DFT (PBE) gives monoclinic HfZrNbN₃ [#11] an E_form of -1.5 eV per atom.
WC predicts that tetragonal K₂BaGeO₄ [#82] (3 GPa) has a computed VBM–CBM gap of 3.2 eV.
HSE06@PBE gives a nanosheet of WS₂ (ε_biax = +0.8% in plane) an IP of 5.9 eV.
PW91 gives Sr2ZrHfO6 [P4/mcc] (remark: doubtful) an orientationally averaged effective hole mass (harmonic average) of 2.708 m₀.
DFT (r2SCAN) gives monoclinic Al₆P₂As₃Sb [#8] a lowest optical-branch frequency at the BZ center (negative for an imaginary mode) of 79.52 cm-1.
HSE06@PBE predicts that monoclinic InAl₃AsP₃ [#8] has a computed minimum vertical band gap of 2.464 eV.
DFT (PBEsol) gives L11 NiCu [#166] a lattice parameter a of 2.473 Å, a unit-cell parameter c of 12.20 Å, a ρ of 9.423 g/cm^3 and an avg. NN distance rNN of 2.473 Å.
MACE-MPA-0+D3(BJ) (machine-learned potential) gives trigonal Ga₈Te₂Se₃S₃ [#156] a C44 of 13.51 GPa.
SevenNet-0 (machine-learned potential) gives Mg3N2O8 [P21/c] (remark: without LO-TO splitting) an ω_max(Γ) of 978 cm-1.
DFT (PBE) predicts that monoclinic Sn₂Ge₃SiN₈ [#6] (biaxially strained by +1% in the (001) plane) has a cell volume per atom of 14 A^3/atom.
PET-OMAD-S (machine-learned potential) predicts that Pb2ZrNbO6 [P4/mmm] (-2.4% uniaxial strain along [100]) has a cell volume per atom of 14 A^3/atom.
WC gives HfOs [Pm-3m] a cell volume per atom of 17 A^3/atom. Measurements on HfOs (Pm-3m) find a volume of 16.99 Å³/atom (diffraction).
PBEsol0 predicts that trigonal HgZn₂SeTe₂ [#156] (biaxially strained by -1.2% in the (0001) plane) has a computed VBM–CBM gap of 0.5 eV.
DFT (PBEsol) predicts that NiSi2 [P-3m1] has a cell volume per atom of 12 A^3/atom. In experiments on NiSi2 (Fm-3m), the volume is 13.17 Å³/atom (diffraction).
SevenNet-0 (machine-learned potential) predicts that Ta9Co2S6 [P-62m] (-1.5% biaxial strain in the (0001) plane) has an E_strained − E_unstrained of 1.909 meV atom⁻¹ and an avg. in-plane stress (+ = tension) of -1.080 GPa.
DFT (PBEsol) predicts that Sb3Ga2P5 [R3m] has a ρ of 4.367 g/cm^3, an avg. NN distance rNN of 2.474 Å, a lattice parameter a of 3.790 Å, a unit-cell parameter c of 60.48 Å and an avg. NN distance at the Sb site (4 neighbors) of 2.753 Å.